First-principles data

Compound  Symmetry  Case  Functional  Remark  Result  experimental value
C6H12N2O8  P-1  at 4 GPa  HSE06+D3  -  longest O bond length in the first coordination shell 1.260 Å; volumetric strain -14.90 %  -
B2BaO7Sc2  Cmcm  -  SevenNet-l3i5 (machine-learned potential)  -  E_f -2.98 eV/atom  -
Se5SnZn4  I-4m2  -  MS2  doubtful: it includes the strain energy of another functional's geometry  E_f -0.50 eV/atom  -
ClGaH4Na2O4  P4/nmm  -  MACE-MPA-0+D3(BJ) (machine-learned potential)  -  V/N 12.1 Å³/atom  -
Ba4Sn  I4/m  -  DFT-PBEsol  -  compression modulus 12 GPa  -
Se3Sr2  P-1  -  PET-OMAD-S (machine-learned potential)  -  arithmetic mean of the Voigt and Reuss shear moduli 16.53 GPa; isotropic Young's modulus in the Voigt–Reuss–Hill (VRH) scheme 43.65 GPa; Poisson's ratio (Voigt–Reuss–Hill average) 0.321; longitudinal wave velocity of the polycrystalline aggregate 3.649 km/s; polycrystalline shear wave velocity 1.875 km/s; Debye temperature ΘD from the average sound velocity 203.2 K  -
Ag3Ni2  I4/mmm  -  EAM (force field)  without LO-TO splitting  highest phonon wavenumber at q = 0 (without LO–TO splitting) 235 cm⁻¹  -
GaN8ScY6  P2/m  -  DFT-PBEsol  -  V/N 13.3 Å³/atom  -
Hf2N2Zr  R3m  P = 10 GPa  DFT-HSE06  -  density of states within about 0.2 eV of the Fermi energy 0.216 states/eV per atom  -
cuprous telluride  Cmcm  +1% isotropic strain within the (010) plane  HSE06+D3(BJ)  -  calculated band gap Eg 0.00 eV  unstrained Cu2Te (hexagonal): band gap = 1.1 eV (300 K, direct, uncertain)
AlAs4Ga5Sb2  P3m1  -2.4% isotropic strain within the (0001) plane  DFT-PBEsol  -  energy relative to the unstrained structure 13.69 meV atom⁻¹; mean in-plane stress σ∥ (positive = tensile) -3.740 GPa  -
Pd5Ag2Bi  I4/mmm  -  PET-MAD-S 1.6 (machine-learned potential)  -  lowest zone-centre optic mode frequency (negative when imaginary) 77.92 cm⁻¹  -
MoP2  C2/m  -2.4% uniaxial strain along [001]  DFT-r2SCAN  -  V/N 14.5 Å³/atom  -
C18H12N2Se2  P-1  -  r²SCAN+D3(BJ)  doubtful: it relaxed to a cell whose proportions differ from the given one's by over 8%  E_f 0.01 eV/atom  -
RhSn2  I4/mcm  +2% biaxial strain in the (110) plane  DFT-r2SCAN  -  V/N 20.3 Å³/atom  unstrained RhSn2 (I4/mcm): volume = 19.25 Å³/atom (diffraction)
NiPd2RuSi4  Pm  under uniaxial strain of +1% in the [010] direction  DFT-HSE06  -  density of states within about 0.2 eV of the Fermi energy 0.146 states/eV per atom  -